compound  symmetry  measured  method  result
Bi2O5Te  Cm  Bi2O5Te (Aem2): band gap 3.21 eV  HSE06 with spin-orbit coupling  single-axis share of the spin texture at the conduction band minimum in HSE06 58 %; HSE06 spin splitting at the conduction band minimum 55 meV; HSE06+SOC band gap 2.74 eV; HSE06 share of the spin texture along one axis near the VBM 86 %; valence-band-edge spin splitting calculated with HSE06 4 meV; HSE06 linear spin-splitting constant α_VBM 0.09 eV Å
strontium hafnate  P4mm  -  HSE06 with spin-orbit coupling  single-axis share of the spin texture at the conduction band minimum in HSE06 50 %; overall uniaxial spin fraction at the conduction band minimum in HSE06 50 %; valley splitting energy at the top of the valence band with the HSE06 hybrid functional 0.000 meV; HSE06+SOC band gap indirectness (E_dir − E_g) 0.20 eV
Cu2HgSiTe2S2  C2  -  HSE06 with spin-orbit coupling  single-axis share of the spin texture at the conduction band minimum in HSE06 82 %; HSE06 spin splitting at the conduction band minimum 0.000 meV; HSE06+SOC band gap 0.95 eV; HSE06 share of the spin texture along one axis near the VBM 98 %; valence-band-edge spin splitting calculated with HSE06 0.000 meV; HSE06 linear spin-splitting constant α_VBM 0.32 eV Å